| compound | symmetry | case | functional | remark | top zone-centre optical mode [cm-1] | expt. |
|---|---|---|---|---|---|---|
| anti-NiAs-type niobium nitride | - | +1% uniaxial strain along [0001] | PBE | without LO-TO splitting | 628 | - |
| MnFePtPd$_9$ | P3m1 | - | PET-OMat-S (machine-learned potential) | without LO-TO splitting | 218 | - |
| TaWAl | P-6m2 | - | MACE-MPA-0 (machine-learned potential) | without LO-TO splitting | 190 | - |
| ordered Ga$_{0.5}$In$_{0.5}$P$_{0.5}$Sb$_{0.5}$ | R3m | +0.8% uniaxial strain along [0001] | PET-MAD-S 1.6 (machine-learned potential) | without LO-TO splitting | 326 | - |
| In$_4$AlBN$_6$ | P3m1 | - | PET-OMat-S (machine-learned potential) | without LO-TO splitting | 1198 | - |
| MoSeTe | P$\bar{3}$m1 | +3% biaxial strain in the (0001) plane, other dimensions held | PET-OMAD-S+D3(BJ) (machine-learned potential) | without LO-TO splitting | 322 | - |
| PtS2 | P-3m1 | +2% uniaxial strain along [1-100] | MACE-MPA-0+D3(BJ) (machine-learned potential) | doubtful: it relaxed to a cell whose proportions differ from the given one's by over 8%; without LO-TO splitting | 322 | PtS2 (P-3m1): highest zone-centre phonon 343 cm⁻¹ (film, Raman) |
| Mg$_2$TiSiO$_6$ | Cm | - | rigid-ion Morse (force field) | without LO-TO splitting | 881 | - |